| Formula | Symmetry | Method | Remark | Result | measured |
|---|---|---|---|---|---|
| Li5NiSi2O8 | C2 | PBE+U | - | volume 10.7 Å³/atom | - |
| NiPtCoRu | Pmmm, orthorhombic | DFT (PBEsol) | not the ground state | enthalpy of formation 0.10 eV atom⁻¹ | - |
| PtIrReV | Pmm2, orthorhombic | DFT (PBE) | - | maximum distance from Pt to its first-shell neighbors 2.789 Å | - |
| AuCoMn<sub>2</sub>P<sub>2</sub> | Pmn2<sub>1</sub>, orthorhombic | PW91 | - | magnetization M 1.22 μB/atom | - |
| AgTe | P6<sub>3</sub>/mmc, hexagonal | DFT (PBEsol) | - | average DOS within approximately ±0.2 eV of the Fermi level 0.623 states/eV per atom; mean magnitude of the group velocity on the Fermi surface 6.137 10⁵ m/s | - |
| NaBr | Pm-3m | AM05 | - | volume 25.3 Å³/atom | NaBr (Fm-3m): volume = 26.64 Å³/atom (diffraction) |
| Cu<sub>4</sub>C<sub>2</sub>N<sub>3</sub>F<sub>3</sub> | P-62m, hexagonal | PBE+D3(BJ) | - | enthalpy of formation 0.36 eV atom⁻¹ | - |
| ScVC2 | R-3m | r²SCAN+rVV10 | doubtful: it includes the strain energy of another functional's geometry | enthalpy of formation -0.63 eV atom⁻¹ | - |